Benchmark for Ca3FeRhO6 (R-3c)

Volume. Calculations give 11.81 Å³/atom with r2SCAN, 11.83 Å³/atom with r²SCAN+U, 11.81 Å³/atom with HSE06 and 12.15 Å³/atom with PBE+U. In the lab it is 11.94 Å³/atom (diffraction).

Curie-Weiss temperature. Calculations give -6.7 K with r²SCAN+U. In the lab it is -20 K (for Fe, by magnetic susceptibility, on a polycrystal).

Lattice constant c. Calculations give 10.89 Å with PBE+U and 10.74 Å with HSE06. Experiment gives 10.786 Å (powder X-ray diffraction).

Lattice constant a. Calculations give 9.153 Å with HSE06 and 9.222 Å with PBE+U. In the lab it is 9.188 Å (K4CdCl6 type) and 9.196 Å (298 K, powder X-ray diffraction).